DFT results

According to AM05, AgCuCoSn in R3m has a D(E) averaged from about 0.2 eV below to about 0.2 eV above E<sub>F</sub> of 0.934 states/eV per atom, a spin polarisation near the Fermi level of -60.50 % and a largest local spin magnetic moment μ<sub>spin</sub> of 1.383 μB. At the DFT-PBEsol level, Pt3Cd3Sn2 in Pm (-1% biaxial strain in the (001) plane) shows a D(E) averaged from about 0.2 eV below to about 0.2 eV above E<sub>F</sub> of 0.324 states/eV per atom and an avg. in-plane stress (+ = tension) of -1.015 GPa. At the DFT-PBEsol level, HfZrTiN<sub>3</sub> in Imm2 (-0.75% [100] uniaxial strain) shows a D(E) averaged from about 0.2 eV below to about 0.2 eV above E<sub>F</sub> of 0.373 states/eV per atom, a strain energy of 0.797 meV per atom and a σ (uniaxial, tension positive) of -2.932 GPa. According to DFT-PBE, Pd<sub>4</sub>SiGe in P-6m2 (at 6 GPa) has a D(E) averaged from about 0.2 eV below to about 0.2 eV above E<sub>F</sub> of 0.457 states/eV per atom. According to DFT-PBEsol, PdCuNiSn in F-43m (at 7.5 GPa) has a D(E) averaged from about 0.2 eV below to about 0.2 eV above E<sub>F</sub> of 0.466 states/eV per atom and a mean magnitude of the group velocity on the Fermi surface of 7.468 10⁵ m/s. According to DFT-PBE, rock-salt iron monoxide (+3% [111] uniaxial strain) has a D(E) averaged from about 0.2 eV below to about 0.2 eV above E<sub>F</sub> of 0.668 states/eV per atom, a mean magnitude of the group velocity on the Fermi surface of 2.877 10⁵ m/s, a spin polarisation near the Fermi level of -99.40 %, a largest local spin magnetic moment μ<sub>spin</sub> of 3.736 μB, a strain energy of 2.668 meV per atom and a σ (uniaxial, tension positive) of 2.717 GPa. In experiments on FeO (Fm-3m), the ordered moment is 4.03 μB (for Fe, for the composition Fe₀.₉₉O, at 8 K, by neutron diffraction, on a powder). According to PBE+rVV10L, P4As in I4/mmm has a D(E) averaged from about 0.2 eV below to about 0.2 eV above E<sub>F</sub> of 0.369 states/eV per atom. According to DFT (LDA), CuAlSn<sub>2</sub>O<sub>6</sub> in Pmm2 (remark: doubtful) has a D(E) averaged from about 0.2 eV below to about 0.2 eV above E<sub>F</sub> of 0.148 states/eV per atom.